First-principles data

Calculations on HfO₄Ti (space group I4̄m2, tetragonal) with PBEsol yield a mean atomic volume of 12.6 Å³ per atom. Calculations on Cu2SnBi (space group P-6m2) with PBE yield a D(E) averaged from about 0.2 eV below to about 0.2 eV above E_F of 0.395 states/eV per atom. Calculations on TiNbSiGe (space group Pmm2) (-1% biaxial strain in the (001) plane) with PBEsol yield a mean atomic volume of 15.3 Å³ per atom. With SevenNet-l3i5 (machine-learned potential), we obtain for Co₃GePdSi₃ (space group Pm, monoclinic) (remark: without LO-TO splitting) a highest phonon wavenumber at q = 0 (without LO–TO splitting) of 419 cm⁻¹. With PBEsol, we obtain for Br₆Cs₂NaSc (space group Fm3̄m, cubic) (cell parameters taken from Cs₂NaScI₆) an average ε_∞ of 2.907, a direction-averaged n(0) of 1.705 and an optical anisotropy Δn (n_e − n_o) of 0.000. With rVV10, we obtain for C₂NbSi (space group P6₃mc, hexagonal) (cell parameters taken from TiSiC₂) a calculated band-gap energy of 0.00 eV. Calculations on EuZnSe2 (space group Pnma) with PBE+U yield a maximum local spin moment of 6.740 μ_B. With LDA, we obtain for Ga₄S₂SeTe (space group P3m1, trigonal) a calculated minimum direct band gap of 0.206 eV. Calculations on B2 MgAg (space group Pm-3m) with PBE yield a mean atomic volume of 18.5 Å³ per atom. In the lab, MgAg (Pm-3m) shows a volume of 18.16 Å³/atom (diffraction). Calculations on GeSn (space group C2/m, monoclinic) (+2.25% equibiaxial strain in (001), other strain components zero) with GFN1-xTB (tight binding) (remark: without LO-TO splitting) yield a highest phonon wavenumber at q = 0 (without LO–TO splitting) of 206 cm⁻¹. With PBEsol, we obtain for SnCd2S3 (space group I4/mmm) a formation energy of -0.49 eV/atom. Calculations on an isolated sheet of HfSTe (cell parameters taken from ReSTe) with r2SCAN (remark: doubtful) yield a workfunction of 4.02 eV. With PBE, we obtain for alpha-GeTe (+1.5% equibiaxial strain in (0001), other strain components zero) a calculated band-gap energy of 0.54 eV. In the lab, unstrained GeTe (R3m) shows an optical gap of 0.8 eV (crystalline, approximate absorption edge, probably Burstein-shifted above the true gap). Calculations on O₃PbTi (space group Amm2, orthorhombic) with LDA yield a formation energy of -2.62 eV/atom. In the lab, O3PbTi (macedonite, P4mm) shows a formation enthalpy of -2.4847 eV/atom (298.15 K). With rVV10, we obtain for CuLi₂NaSe₄Zr (space group P4̄2m, tetragonal) a calculated band-gap energy of 1.98 eV. Calculations on an isolated sheet of In₂SSe with HSE06@PBE yield a calculated band-gap energy of 2.21 eV.